DFT results

When Nb3TiO8 (C2/m) (biaxial ε∥ = -4.5%, (001) plane) is calculated with PBE, the volume per atom is 11.2 Å^3/atom.
When Lu2AgGa (P4/mmm) (at 6 GPa) is calculated with PBEsol, the volume per atom is 19.6 Å^3/atom.
We ran PBE+U on Li5Fe7O12 (C2) and found that its volume per atom is 9.4 Å^3/atom.
When cubic perovskite PZO is calculated with r²SCAN, the volume per atom is 14.4 Å^3/atom. Experimentally, PbZrO3 (Pbam) has a volume of 14.27 Å³/atom (100 K, diffraction).
We ran PBEsol on Si5C (I-4m2) (-2% uniaxial strain parallel to [001]) and found that its volume per atom is 16.2 Å^3/atom.
When ordered Sn0.125Ge0.125Si0.75 (P-42m) (P = 3 GPa) is calculated with LDA, the volume per atom is 20.8 Å^3/atom.
We ran PBEsol on BiSbS3 (R3m) and found that its volume per atom is 22.5 Å^3/atom.
We ran rev-vdW-DF2 on 2H-molybdenum ditelluride (P63/mmc) (P = 1 GPa) and found that its volume per atom is 25.0 Å^3/atom. Experimentally, MoTe2 (P63/mmc) at ambient pressure has a volume of 24.96 Å³/atom (diffraction).
We ran rigid-ion Morse (force field) on ordered Mg0.875Zn0.125O (Cmmm) (-1.5% uniaxial strain parallel to [100]) and found that its volume per atom is 9.4 Å^3/atom.
When NaSr3BiO6 (R-3c) (+2.4% uniaxial strain parallel to [1-100]) is calculated with PBE, the volume per atom is 16.0 Å^3/atom.
When W3NbSe5Te3 (P3m1) is calculated with rev-vdW-DF2, the volume per atom is 22.7 Å^3/atom.
We ran PET-OMAD-S (machine-learned potential) on BiAlH6 (Fm-3m) and found that its volume per atom is 14.1 Å^3/atom.
We ran PBE+D3(BJ) on Sc4Se3Te3 (Cm) and found that its volume per atom is 23.5 Å^3/atom.
When Hf3Nb3C2N4 (Cm) is calculated with r²SCAN, the volume per atom is 11.4 Å^3/atom.
We ran PBEsol on ordered In0.5Ga0.5N (P3m1) (-0.75% uniaxial strain parallel to [1-100]) and found that its volume per atom is 13.4 Å^3/atom.
We ran PBEsol on PdPtTe2 (Pmmm) (+1.5% uniaxial strain along [001]) and found that its volume per atom is 26.6 Å^3/atom.
We ran LDA on ordered Ga0.5Al0.5Sb (P3m1) (P = 20 GPa) and found that its volume per atom is 22.7 Å^3/atom.
We ran LDA on LiHgP (F-43m) (biaxial ε∥ = +2%, (111) plane) and found that its volume per atom is 18.6 Å^3/atom.
When body-centered cubic silver is calculated with LDA, the volume per atom is 16.2 Å^3/atom. In the lab, Ag (Fm-3m) shows a volume of 17.06 Å³/atom (diffraction).
We ran LAK on Ir4Ga3Si (Im-3m) and found that its volume per atom is 14.0 Å^3/atom.
When LuScMn2O6 (P-3m1) is calculated with PBEsol, the volume per atom is 11.3 Å^3/atom.
When Pb5HfMn4O15 (Cmm2) is calculated with PBE+U, the volume per atom is 12.7 Å^3/atom.
We ran PBE+U on SrNi2PbO6 (Amm2) and found that its volume per atom is 11.8 Å^3/atom.
We ran PET-OMat-S (machine-learned potential) on K2InCoF6 (Fm-3m) and found that its volume per atom is 16.3 Å^3/atom.
We ran PBE+D3(BJ) on SnSSe (Cm) and found that its volume per atom is 24.1 Å^3/atom.
We ran LDA on SnSiGe2 (P3m1) (+3% uniaxial strain along [11-20]) and found that its volume per atom is 24.7 Å^3/atom.
When Mn3Ge (Pm-3m) is calculated with SCAN (remark: doubtful), the volume per atom is 12.3 Å^3/atom.
When SrCaTi2O6 (Cmcm) is calculated with PBEsol, the volume per atom is 11.6 Å^3/atom.
When ordered Zn3P1.5As0.5 (R-3m) is calculated with PET-OMat-S (machine-learned potential), the volume per atom is 19.3 Å^3/atom.
We ran PBE on TaMo2Co8Ni (Pmm2) and found that its volume per atom is 11.8 Å^3/atom.
We ran PET-MAD-S 1.6 (machine-learned potential) on MgGeSSe (R3m) and found that its volume per atom is 20.6 Å^3/atom.
When hexagonal GST-147 (biaxial ε∥ = +0.5%, (0001) plane) is calculated with rev-vdW-DF2, the volume per atom is 31.8 Å^3/atom.